Simulation summary

Nb₂SSeTe₂ (P3m1); PBE+D3(BJ); ρ 6.703 g/cm3; mean distance to the closest neighbouring atom 2.616 angstrom; lattice constant a 3.490 angstrom; lattice constant c 12.96 angstrom; ⟨d⟩ from the Nb site to its 6 NNs 2.662 angstrom
scandium aluminum oxide (Sc₃AlO₆) (R3); GGA-PBEsol; ρ 3.987 g/cm3; mean distance to the closest neighbouring atom 1.972 angstrom; lattice constant a 5.193 angstrom; lattice constant c 13.79 angstrom; ⟨d⟩ from the Sc site to its 6 NNs 2.120 angstrom
magnesium copper oxide (Mg₄CuO₅) (R3̄m); GGA-PBE; ρ 4.136 g/cm3; mean distance to the closest neighbouring atom 2.123 angstrom; lattice constant a 3.016 angstrom; lattice constant c 36.81 angstrom; ⟨d⟩ from the Cu site to its 6 NNs 2.153 angstrom
tetragonal WO3 (P4/ncc); GGA-PBE; ρ 6.774 g/cm3; mean distance to the closest neighbouring atom 1.842 angstrom; lattice constant a 5.341 angstrom; lattice constant c 7.970 angstrom; smallest separation between any tungsten atom and another atom 1.769 angstrom; vs experiment: a = 5.288, c = 7.863 Å (diffraction); WO3 (P21/c): density 7.16 g/cm³
copper tin oxide (CuSnO₃) (R32); r²SCAN; ρ 6.765 g/cm3; mean distance to the closest neighbouring atom 2.031 angstrom; lattice constant a 5.235 angstrom; lattice constant c 14.29 angstrom; ⟨d⟩ from the Cu site to its 6 NNs 2.127 angstrom
PbSi₃C₃Sn (P3m1); GGA-PBE; ρ 5.631 g/cm3; mean distance to the closest neighbouring atom 2.041 angstrom; lattice constant a 3.242 angstrom; lattice constant c 14.45 angstrom; ⟨d⟩ from the Pb site to its 4 NNs 3.139 angstrom
Ti2WVSi4 (Pmmm); r²SCAN; ρ 6.545 g/cm3; mean distance to the closest neighbouring atom 2.515 angstrom; lattice constant a 3.443 angstrom; b 4.410 angstrom; lattice constant c 7.400 angstrom; ⟨d⟩ from the W site to its 12 NNs 2.750 angstrom
SnHgGeO (R3m); r²SCAN; ρ 7.077 g/cm3; mean distance to the closest neighbouring atom 2.256 angstrom; lattice constant a 4.166 angstrom; lattice constant c 19.10 angstrom; ⟨d⟩ from the Ge site to its 4 NNs 2.565 angstrom